Simulation summary

1. RuPd3P5 (space group Cmc2_1, orthorhombic): r2SCAN+rVV10 average volume per atom 14.8 Å3/atom
2. Ni2Cr2Se5 (space group C2/m, monoclinic): r2SCAN+rVV10 average volume per atom 18.1 Å3/atom
3. Pd5Te3 (space group Ama2, orthorhombic): r2SCAN+rVV10 average volume per atom 20.4 Å3/atom
4. α-alane (AlH3): r2SCAN average volume per atom 8.3 Å3/atom [experimental value: AlH3 (Pnnm): volume = 9.52 Å³/atom (293 K, diffraction)]
5. Li4Pt9H27 (space group P4/mmm): r2SCAN average volume per atom 9.1 Å3/atom
6. CdGa2Te4 (space group P-42_1m, tetragonal): r2SCAN average volume per atom 32.6 Å3/atom [experimental value: CdGa2Te4 (I-4): volume = 31.32 Å³/atom (diffraction)]
7. MgSiO2(CO3) (space group P2_1, monoclinic): r2SCAN+rVV10 average volume per atom 11.3 Å3/atom
8. GeAs2Se5 (space group P2_1/c, monoclinic): r2SCAN+rVV10 average volume per atom 25.9 Å3/atom
9. alpha-MoO3 (space group Pnma, orthorhombic): r2SCAN+rVV10 average volume per atom 12.4 Å3/atom [experimental value: volume = 12.69 Å³/atom (diffraction)]
10. SrNiIn2O5 (space group Pbam, orthorhombic): r2SCAN+U average volume per atom 12.6 Å3/atom
11. InGeTe3 (space group P-31m, trigonal): r2SCAN+rVV10 average volume per atom 31.9 Å3/atom
12. BAsO3Se (space group C2/m, monoclinic): r2SCAN+rVV10 average volume per atom 15.9 Å3/atom
13. Ag4CoS3 (space group Pc, monoclinic): r2SCAN+rVV10 average volume per atom 17.9 Å3/atom
14. AlSn2Bi (space group P-3, trigonal): r2SCAN+rVV10 average volume per atom 30.8 Å3/atom
15. Mg2CrAu (space group Fm-3m, cubic): r2SCAN average volume per atom 17.6 Å3/atom
16. AlGeSe (space group R-3m): r2SCAN+rVV10 average volume per atom 24.2 Å3/atom